Calculated properties

Calculations on Li3AgCl4 (space group R-3m, #166) with SevenNet-l3i5+D3(BJ) (machine-learned potential) yield a compression modulus of 36 GPa.
With WC, we obtain for HfNb3N4 (space group P-6m2, #187) a density of states N(E) averaged over approximately E_F ± 0.2 eV of 0.190 states/eV per atom.
Calculations on CdSn2As2 (space group R-3m, #166) with LDA yield a density of states N(E) averaged over approximately E_F ± 0.2 eV of 0.277 states/eV per atom.
Calculations on AuAlSb4O12 (space group P2/m, #10) (-1.6% (010) biaxial strain) with r2SCAN yield a calculated E_g of 0.00 eV.
As measured, LaCrO3 (Pnma) has an ordered moment of 2.49 μB (powder, for Cr, neutron diffraction). With PBE, we obtain for rhombohedral lanthanum chromite a maximum local spin moment of 2.252 μB.
Calculations on Al5C3N (space group P63/mmc, #194) (uniaxial strain ε = -1% along [0001]) with PBEsol yield a frequency of the lowest Γ-point optical mode (negative values denote imaginary frequencies) of 87.86 1/cm, a mean electronic dielectric constant ε_∞ of 7.240, a n_avg (long-wavelength limit, mean over directions) of 2.691 and a birefringence (n_e − n_o) of 0.143.
With SevenNet-0 (machine-learned potential), we obtain for LaLuAl2O6 (space group P4/mmm) a frequency of the lowest Γ-point optical mode (negative values denote imaginary frequencies) of -112.0 1/cm.
With LDA, we obtain for VSnTe4 (space group P2/m, #10) a density of states N(E) averaged over approximately E_F ± 0.4 eV of 0.689 states/eV per atom and a maximum local spin moment of 0.688 μB.